Calculated properties

| compound | space group | case | method | remark | atomic volume [Å^3/atom] | expt. |
|---|---|---|---|---|---|---|
| rhombohedral ferric fluoride | - | - | LDA | doubtful: it relaxed to a cell whose proportions differ from the given one's by over 8% | 11.3 | volume 12.98 Å³/atom (diffraction) |
| Li2AuGe | F-43m | -0.8% uniaxial strain along [001] | PBEsol | - | 14.5 | unstrained Li2AuGe (F-43m): volume 14.68 Å³/atom (diffraction) |
| monoclinic LiScBiNbO6 | Pm | - | CHGNet 0.3.0 (machine-learned potential) | - | 14.0 | - |
| trigonal In4TeSe2S | P3m1 | -3.6% [1-100] uniaxial strain | SevenNet-l3i5+D3(BJ) (machine-learned potential) | - | 30.1 | - |
| trigonal SnO2 (tin(IV) oxide) | P3_221 | - | MACE-MPA-0 (machine-learned potential) | - | 19.4 | SnO2 (P42/mnm): volume 11.91 Å³/atom (diffraction) |
| tetragonal PbSn4Te5 | I4/mmm | - | rSCAN | - | 32.9 | - |
| In2AsSb | P-4m2 | - | PBE | - | 32.7 | - |
| B6N5Sb | Amm2 | - | PBE+D3(BJ) | - | 10.4 | - |
| orthorhombic InB5P6 | Amm2 | - | r2SCAN+rVV10 | - | 17.7 | - |
| PbGe | R3m | - | PBE | - | 34.1 | - |
| orthorhombic TiSiO4 (titanium orthosilicate) | Ima2 | - | MACE-MPA-0 (machine-learned potential) | - | 23.1 | - |
| hexagonal Cu3Sn | P6_3/mmc | - | PET-OMat-S (machine-learned potential) | - | 14.5 | Cu3Sn (Cmcm): volume 14.29 Å³/atom (293 K, diffraction) |
| trigonal MgZn2O3 | P-3m1 | - | PBE+D3(BJ) | - | 9.7 | - |
| orthorhombic InGaAsBi | Pmm2 | (100) in-plane biaxial strain of -1.2% | PBE | - | 31.0 | - |
| Hf2Zr3VN6 | C2 | - | MACE-MPA-0 (machine-learned potential) | - | 11.6 | - |
| hexagonal YN (yttrium(III) nitride) | P6_3/mmc | P63/mmc starting geometry | PET-MAD-S 1.6 (machine-learned potential) | - | 17.2 | YN (Fm-3m): volume 14.50 Å³/atom (diffraction) |
| trigonal SbGaAs2 | P3m1 | - | LDA | - | 27.4 | - |
| orthorhombic NdOBr (neodymium oxide bromide) | Cmme | - | PBEsol | - | 19.7 | NdOBr (P4/nmm): volume 20.49 Å³/atom (diffraction) |
| trigonal Mg3Zn3SSe5 | P3m1 | - | RPBE | - | 25.7 | - |
| zincochromite (zinc chromite) | - | (001) in-plane biaxial strain of +1.2% | PBEsol | not the ground state | 10.3 | unstrained ZnCr2O4 (Fd-3m): volume 10.32 Å³/atom (298 K, diffraction) |
| orthorhombic TiMoVN3 | Imm2 | - | PBEsol | - | 9.2 | - |
| orthorhombic SrTiO3 (strontium titanium trioxide) | Amm2 | -0.8% [100] uniaxial strain | PBEsol | - | 11.8 | unstrained SrTiO3 (Pm-3m): volume 11.91 Å³/atom (diffraction) |
| trigonal Cd3SeTe2 | P-3m1 | - | PET-OMAD-S (machine-learned potential) | - | 25.4 | - |
| zinc blende boron monophosphide | F-43m | (001) in-plane biaxial strain of -1.5% | GFN1-xTB (tight binding) | - | 11.7 | unstrained BP (F-43m): volume 11.77 Å³/atom (diffraction) |